Computed values

According to rVV10, 1T-VS2 (P-3m1) has an electronic density of states near the Fermi level (within about 0.4 eV) of 0.620 states/eV per atom, a spin polarization near the Fermi level of 11.96 % and a maximum spin magnetic moment on a single atom of 0.587 μ_B.
According to PET-OMAD-S (machine-learned potential), the (010) face of orthorhombic AlInN$_2$ (No. 33) (16.6 Å film) has a surface energy per unit area of 1.83 J/m².
According to HSE06 hybrid DFT, the (001) face of scheelite-type scandium vanadate (10.6 Å film) has a calculated minimum direct energy gap of 4.130 eV. As measured, bulk ScVO4 (I41/amd) has an optical gap of 3.49 eV (77 K, lowest band of the luminescence excitation spectrum).
According to DFT (PBEsol), hexagonal AlCu$_5$ (No. 189) has a ΔH$_f$ of -0.14 eV atom⁻¹.